First-principles data

1. BeAg2SnS4 (space group I-4): PET-MAD-S 1.6 (machine-learned potential) elastic constant C44 23.86 GPa, Poisson's ratio (Hill average) 0.353, longitudinal speed of sound in a polycrystal 4.343 km/s, transverse speed of sound in a polycrystal 2.067 km/s, elastic Debye temperature 249.9 K
2. TaVWSi6 (space group Fmm2), (010) surface, 11.9 Å film: DFT (r2SCAN) work function 4.34 eV
3. rhombohedral InGa2AlO6 (space group R-3, no. 148), neutral Al vacancy (V_Al), supercell of 40 atoms: DFT (PBEsol) net spin moment of the cell 3 μB, largest spin moment on one atom 0.264 μB
4. Bi2Te3 (space group R3m), sheet, 2 layers: r2SCAN+D4 hole mass (harmonic mean over directions) 0.582 m_e
5. hexagonal Y3IrCuNiAl3 (space group P-6, no. 174): DFT (r2SCAN) density 6.446 g/cm³, mean distance to the nearest neighbour 2.717 Å, lattice constant a 7.041 Å, lattice constant c 3.973 Å, mean distance from Ni to its 9 nearest neighbours 2.820 Å, mean distance from Cu to its 9 nearest neighbours 2.883 Å
6. tetragonal RuIn3 (space group P42/mnm, no. 136), (100) facet, 17.5 Å thick: vdW-DF3-opt2 (remark: doubtful: it includes the strain energy of another functional's geometry) surface energy 1.50 J/m2
7. Ag6ZnSn2 (space group Immm), neutral Zn-on-Ag antisite (11-fold site), 27-atom cell: hybrid DFT (HSE06) density of states within about 0.4 eV of the Fermi level 0.265 states/eV per atom
8. SrAuIn (space group Pnma), (100) surface, 3.8 Å film: hybrid DFT (HSE06) density of states within about 0.2 eV of the Fermi level 0.692 states/eV per atom
9. pyrite-type ZnO2, B substituting for Zn, 1 in 8: DFT (LDA) net spin moment of the cell 0.999 μB, largest spin moment on one atom 0.334 μB
10. tetragonal SrPtGe3 (space group I4mm, no. 107): DFT (r2SCAN) density of states within about 0.2 eV of the Fermi level 0.319 states/eV per atom
11. tetradymite-type Bi2Te2Se (space group R-3m, no. 166), substitutional C on the Se site (C_Se), 1 out of 7: HSE06+D3(BJ) (remark: doubtful) theoretical widest gap near the Fermi level 0.534 eV, theoretical gap between filled and empty levels 0.534 eV; vs expt.: undoped Bi2Te2Se (R-3m): band gap 0.3 eV
12. Sc4N2Se3 (space group C2/m), (010) surface, 5.5 Å film: HSEsol theoretical band gap 1.47 eV
13. Ga4Al2PBi3Sb2 (space group P1): DFT (r2SCAN) volume 28.8 Å³/atom
14. tetragonal TiTaC2 (space group I41/amd, no. 141): HSEsol density of states within about 0.4 eV of the Fermi level 0.220 states/eV per atom
15. hexagonal MgCu6Al (space group P-6m2, no. 187), neutral Mg-on-Cu antisite (Mg_Cu) (site 2 of 2), supercell of 24 atoms: DFT (r2SCAN) mean outward shift of the defect site's first shell of neighbours 0.051 Å, largest shift of a host atom 0.114 Å
16. TiAl3-type Pd3In: DFT (LDA) density of states within about 0.4 eV of the Fermi level 0.592 states/eV per atom
17. orthorhombic Ti3Ga (space group Pmmn, no. 59): CHGNet 0.3.0 (machine-learned potential) volume 16.4 Å³/atom; vs expt.: Ti3Ga (P63/mmc): volume 16.54 Å³/atom (diffraction)
18. tetragonal Ca4PdAg (space group P4/mcc, no. 124), (101) facet, 9.5 Å thick: HISS theoretical band gap 0.00 eV
19. cubic La6CSb2 (space group Fm-3m, no. 225), (111) facet, 11.5 Å thick: r2SCAN+D3(BJ) density of states within about 0.2 eV of the Fermi level 1.134 states/eV per atom
20. tetragonal HfS (space group I41md, no. 109): SevenNet-0 (machine-learned potential) energy of formation -1.36 eV/atom
21. tetragonal Hf5Te4 (space group I4/m, no. 87): r2SCAN+rVV10 density of states within about 0.4 eV of the Fermi level 0.550 states/eV per atom
22. hexagonal Hf6GaBi2 (space group P-62m, no. 189): hybrid DFT (HSE06) (remark: doubtful: it includes the strain energy of another functional's geometry) energy of formation -0.37 eV/atom
23. orthorhombic Ta2Al3 (space group Fdd2, no. 43): PET-OMAD-S (machine-learned potential) energy of formation -0.23 eV/atom; vs expt.: Ta2Al3 (phase not stated): formation enthalpy -94.6 kJ/mol (298 K, Knudsen effusion mass spectrometry)
24. Hf2SnSSe5 (space group Cm), sheet, 2 layers: SCAN+rVV10 electron affinity 5.67 eV